[GGA-PBE] CoGa3 (P42/mnm, #136): lattice constant a = 6.274 Å, lattice constant c = 6.486 Å, density = 6.975 g/cm³, mean distance to the nearest neighbour = 2.379 Å, shortest distance from Ga to its first shell of neighbours = 2.373 Å, longest distance from Ga to its first shell of neighbours = 2.905 Å; vs observed: a = 6.23, c = 6.431 Å